Volume: theory against experiment

C8H16Ba2O14 (P-1): calculated: r²SCAN+rVV10 9.64 Å³/atom | lab: 9.93 Å³/atom (100 K, diffraction)
Cr(C3H6O)2(SCN)2 (P-1): calculated: r²SCAN+rVV10 11.19 Å³/atom | lab: 11.87 Å³/atom (121 K, diffraction)
Sc2Co3Si (P63/mmc): calculated: DFT (PBE) 13.59 Å³/atom; DFT (PBEsol) 13.07 Å³/atom; HSE06 hybrid DFT 13.21 Å³/atom; r²SCAN+rVV10 13.71 Å³/atom; r2SCAN meta-GGA 13.84 Å³/atom | lab: 13.96 Å³/atom (diffraction)
C12H10Cl2N6O8 (P-1): calculated: r²SCAN+rVV10 10.34 Å³/atom | lab: 11.01 Å³/atom (293 K, diffraction)